DFT results

- RbNiCl3 (P63/mmc), neutral Cl vacancy, 30-atom cell: PBE total magnetic moment per cell 11 μ_B, maximum local spin moment 1.475 μ_B
- AgCu2Al3 (P2/m), (110) surface, 7.1 Å film: PBEsol work function Φ 4.44 eV
- FeCo2O4 (Imma, no. 74), manganese on the cobalt site (4-fold site), doped with 25% manganese: SCAN DOS within ~0.4 eV of E_F 0.225 states/eV per atom, spin polarisation near the Fermi level 3.51 %, total magnetic moment per cell 17.99 μ_B, maximum local spin moment 4.297 μ_B
- hexagonal lithium peroxide, neutral oxygen-site vacancy, 32-atom host supercell: LDA calculated max. energy gap near E_F 2.110 eV, calculated E_gap (HOMO-LUMO) 2.110 eV [observed: undoped LiO (P63/mmc): optical gap 3.0 eV (powder, 295 K, UV/Vis diffuse reflectance)]
- alpha-NaFeO2-type SrHfN2 (R-3m), (11-20) surface, 8.2 Å film: PW91 (remark: doubtful: it includes the strain energy of another functional's geometry) surface energy per unit area 1.67 J/m^2
- zinc silicon nitride (ZnSiN2) (P3m1, no. 156), (11-20) surface, 9.2 Å thin film: HSE06@PBE valence band maximum below the vacuum level 6.16 eV
- In2AlSb3 (P3m1, no. 156), (11-20) surface, 9.1 Å thin film: HSE06@PBE calculated minimum vertical band gap 1.576 eV
- GeSiCSn (Pm, no. 6), neutral silicon-site vacancy (next to 4 Ge), vs. pure elements, 24 atoms/cell: r²SCAN defect formation energy 0.64 eV